{"compound": "γ-copper iodide", "experimental value": "bulk modulus 36.6 GPa (powder, high-pressure neutron diffraction)", "method": "r2SCAN+rVV10", "bulk modulus [GPa]": 47}
{"compound": "Mg4GeSe5", "space_group": "I4/m", "method": "r2SCAN+rVV10", "bulk modulus [GPa]": 67}